Calculated properties

Crystal, Space group, Case, Method, Remark, Result, measured
HfTiNbN3, I4mm, at 3 GPa, DFT-PBEsol, without LO-TO splitting, highest optical phonon frequency at Γ 643 cm-1, -
chalcopyrite copper indium sulfide, "I-42d, no. 122", at 4.5 GPa, DFT-PBEsol, without LO-TO splitting, highest optical phonon frequency at Γ 347 cm-1, CuInS2 (I-42d) at ambient pressure: highest zone-centre phonon 328 cm⁻¹ (infrared spectroscopy)
Li3Ag2AuAt6, P31m, -, DFT-PBEsol, -, reciprocal of the direction-averaged inverse hole effective mass 0.257 mₑ; GH 4.28 GPa; polycrystalline Young's modulus (Hill) 12.01 GPa; maximum phonon frequency at Γ (simulation cell) 289.6 cm-1; ΔH_mix relative to LiAgAt2 (P3m1) and LiAuAt2 (P3m1) 2.421 meV per atom; Poisson's ratio (Hill) 0.403, -
monoclinic Mg4N6NbP, "Cm, no. 8", -, optPBE-vdW, -, formation energy -1.10 eV atom⁻¹, -
rhombohedral IrRbSe2, "R-3m, no. 166", -, DFT-PBEsol, -, lowest Γ-point phonon frequency excluding acoustic modes (imaginary reported as negative) 72.54 cm-1, -
bromellite (beryllium oxide), -, [1-100]–[11-20] shear strain: +6.75%, PBE0-1/3, -, calculated VBM–CBM gap 11.03 eV, "unstrained BeO (bromellite, P63mc): band gap 10.2 eV"
Ga2AlB3N2Sb4, Cm, -, PET-MAD-S 1.6 (machine-learned potential), -, volume per atom 17.9 Å^3/atom, -
ZrCoBi, F-43m, +2% uniaxial strain along [110], AM05, -, volume per atom 19.4 Å^3/atom, -